Computed values

Task: estimate the HSEsol result for rock-salt CaSe (Fm-3m).
Answer: volume 25 Å³/atom

Q: What does r2SCAN give for eulytite-type Bi4Ge3O12?
A: The volume is 15 Å³/atom.
In experiments on it, the volume is 15.34 Å³/atom (diffraction).

Q: What does PBEsol give for tetragonal InPS4 (I-4)?
A: The volume is 24 Å³/atom.
In experiments on it, the volume is 23.87 Å³/atom (diffraction).

Q: What does PBEsol give for orthorhombic GaLiO2 (Pna21)?
A: The volume is 11 Å³/atom.
In the lab, it shows a volume of 10.75 Å³/atom (diffraction).

Q: What does optB86b-vdW give for monoclinic H3O4P (P21/c)?
A: The volume is 10 Å³/atom.
Measurements on it find a volume of 8.67 Å³/atom (295 K, diffraction).

Task: estimate the PBE result for kesterite-type Cu2GeSe4Zn.
Answer: volume 23 Å³/atom
Measurements on Cu2GeSe4Zn (I-42m) find a volume of 21.73 Å³/atom (diffraction).

Q: What does vdW-DF2 give for marokite (CaMn2O4)?
A: The volume is 12 Å³/atom.
Experimentally, it has a volume of 10.82 Å³/atom (20 K, diffraction).

Q: What does PBEsol give for cubic Cs2I6Te (Fm-3m)?
A: The volume is 43 Å³/atom.

Task: estimate the vdW-DF-cx result for body-centered cubic Na.
Answer: volume 39 Å³/atom
In experiments on it, the volume is 37.71 Å³/atom (5 K, diffraction).

Q: What does revPBE give for monoclinic K6P5S20Yb3 (C2/c)?
A: The volume is 32 Å³/atom.

Task: estimate the PBEsol result for orthorhombic GaS9SbSm4 (Aea2).
Answer: volume 22 Å³/atom
Experiment gives GaS9SbSm4 (Aea2) a volume of 22.52 Å³/atom (293 K, diffraction).

Q: What does BEEF-vdW give for cubic O8W2Zr (P213)?
A: The volume is 18 Å³/atom.
As measured, it has a volume of 17.44 Å³/atom (diffraction).

Q: What does PBE give for tetragonal EuO4V (I41/amd)?
A: The volume is 14 Å³/atom.

Q: What does LAK give for antifluorite Li2Te?
A: The volume is 24 Å³/atom.
Experiment gives Li2Te (Fm-3m) a volume of 22.93 Å³/atom (diffraction).

Task: estimate the MS2 result for spinel Ag2MoO4.
Answer: volume 14 Å³/atom
Experimentally, it has a volume of 14.45 Å³/atom (298 K, diffraction).

Task: estimate the PBE result for orthorhombic Zn4Si2O7(OH)2·H2O (Imm2).
Answer: volume 12 Å³/atom
As measured, it has a volume of 11.46 Å³/atom (70 K, diffraction).

Q: What does SCAN give for orthorhombic O18Se5Sr2V3 (Pnma)?
A: The volume is 14 Å³/atom.
In the lab, it shows a volume of 14.57 Å³/atom (293 K, diffraction).

Task: estimate the r2SCAN result for bixbyite In2O3 (Ia-3).
Answer: volume 13 Å³/atom
Experimentally, In2O3 (Ia-3) has a volume of 12.94 Å³/atom (diffraction).

Q: What does vdW-DF-cx give for chalcopyrite AgAlS2?
A: The volume is 21 Å³/atom.
Experimentally, AgAlS2 (I-42d) has a volume of 20.80 Å³/atom (diffraction).

Q: What does r2SCAN+U give for fluorite TbO2 (Fm-3m) (4f electrons in the valence)?
A: The volume is 12 Å³/atom.
In the lab, it shows a volume of 11.81 Å³/atom (diffraction).

Q: What does MS2 give for CsCl-type IrSc?
A: The volume is 16 Å³/atom.
In the lab, it shows a volume of 16.48 Å³/atom (diffraction).

Q: What does HSEsol give for perovskite KCuF3 (I4/mcm)?
A: The volume is 13 Å³/atom.
In the lab, it shows a volume of 13.48 Å³/atom (diffraction).

Task: estimate the r2SCAN+U result for calcite-type BO3V.
Answer: volume 9 Å³/atom
Measurements on it find a volume of 8.64 Å³/atom (diffraction).

Task: estimate the HSE06+D3 result for rock-salt BrK.
Answer: volume 34 Å³/atom
Experiment gives it a volume of 35.69 Å³/atom (diffraction).